Calculated properties

Compound; Space group; Case; Theory; Remark; Result; experimental value
Lu3AlO6; R-3; neutral missing aluminum atom (V_Al) (site 2 of 2), 40-atom cell; DSH; -; "calculated width of the largest electronic gap close to E_F 5.009 eV; total magnetization of the cell 3 Bohr magnetons; largest local magnetic moment (spin contribution) 0.496 Bohr magnetons"; -
SrPdCuGe2; I-4m2; (100)-oriented surface, 8.6 Å film; BEEF-vdW; -; E_vac − E_F 4.1 eV; -
Cd2STe; Pmc21; (010) surface, 22.5 Å film; HSE06; -; specific surface energy 0.2 J/m²; -
Mo4Cr3; Cmmm; tungsten substitutional on molybdenum (W_Mo) (14-fold site), 1 in 16; LDA; doubtful: it includes the strain energy of another functional's geometry; energy of substitution 0.0 eV; -
Co6Cu; C2/m; gold substitutional on cobalt (Au_Co) (next to 10 Co and 2 Cu), 1 in 30; PBEsol; -; "DOS within ~0.4 eV of E_F 1.035 states/eV per atom; spin polarization ratio near the Fermi energy -63.88 %; total magnetization of the cell 46.79 Bohr magnetons; largest local magnetic moment (spin contribution) 1.671 Bohr magnetons"; -
orthorhombic RuB2; -; (100)-oriented surface, 7.1 Å film; r2SCAN; -; calculated band-gap energy 0.0 eV; bulk RuB2 (Pmmn): band gap = 0 eV (a metal, no gap)
Ca3Co4Ga2; C2/m; (001) surface, 7.7 Å film; HSE06; -; largest local magnetic moment (spin contribution) 1.883 Bohr magnetons; -
NiAg2Cu5; Pmmm; Li substituting for Cu (next to 2 Ag and 10 Cu), 1 in 20; LDA; doubtful: it includes the strain energy of another functional's geometry; energy of substitution -0.3 eV; -
Cs2NbOCl5; I4mm; selenium substitutional on chlorine (Se_Cl) (site 1 of 2), 1 in 20; M05; -; "calculated width of the largest electronic gap close to E_F 2.544 eV; calculated E_gap (HOMO-LUMO) 2.544 eV; total magnetization of the cell 1 Bohr magnetons; largest local magnetic moment (spin contribution) 0.533 Bohr magnetons"; -
Ge4SiC; I-4m2; neutral C vacancy, 30-atom cell; HSE06; -; DOS within ~0.4 eV of E_F 0.180 states/eV per atom; -
MgMnBi2S4Br2; C2/m; (100) surface, 12.5 Å film; r2SCAN+rVV10; not the ground state; magnetic moment per atom 0.5 μ_B/atom; -
Au12In3Bi; Amm2; neutral missing indium atom (V_In) (site 2 of 2), 32-atom cell, from the pure elements; HSE06; doubtful: it includes the strain energy of another functional's geometry; formation enthalpy 1.4 eV; -
Rb2CaCl2I2; I4/mmm; (100)-oriented surface, 5.3 Å film; HSE06; -; calculated band-gap energy 5.0 eV; -
TiTa6Nb2; P-3m1; (0001)-oriented surface, 17.0 Å film; HSEsol; -; DOS within ~0.2 eV of E_F 1.159 states/eV per atom; -
ordered W0.5Mo0.5C; Imm2; selenium substitutional on carbon (Se_C) (next to 4 Mo and 2 W), 1 in 16; rev-vdW-DF2; doubtful: it includes the strain energy of another functional's geometry; energy of substitution 3.4 eV; -
ScRhAs; Pnma; -; PET-MAD-S 1.6 (machine-learned potential); -; atomic volume 16 Å³ per atom; -
Sc2PdPt3Zn3; Cm; -; PET-OMat-S (machine-learned potential); -; "isotropic aggregate V_S 2.001 km s⁻¹; elastic-constant Debye temperature T_D 265.9 K"; -
Mg3CdO4; Cmmm; Hg substituting for Cd, 1 in 4; DD-RSH-CAM; -; "calculated width of the largest electronic gap close to E_F 4.815 eV; calculated E_gap (HOMO-LUMO) 4.815 eV"; -
BaPd2Al; R-3m; gallium substitutional on aluminum (Ga_Al), 1 in 8; PBEsol; -; DOS within ~0.4 eV of E_F 0.455 states/eV per atom; -
Ca3Pt4Si2; C2/m; arsenic substitutional on silicon (As_Si), 1 in 6; r2SCAN; -; DOS within ~0.4 eV of E_F 0.434 states/eV per atom; -
Sc2Zn2Sn; P4/mbm; neutral Sc-on-Zn antisite, 30-atom cell, from the pure elements; PBEsol; -; formation enthalpy 1.7 eV; -
AuCu2Sn3; P-3m1; indium substitutional on tin (In_Sn) (site 2 of 3), 1 in 18; r2SCAN; -; energy of substitution -0.3 eV; -
Co4CuAl5; P4/mmm; -; r2SCAN; -; "cell length a 2.823 angstrom; lattice parameter c 14.51 angstrom"; -
PdNi5; P-6m2; (11-20) surface, 5.1 Å film; EAM (force field); -; specific surface energy 1.8 J/m²; -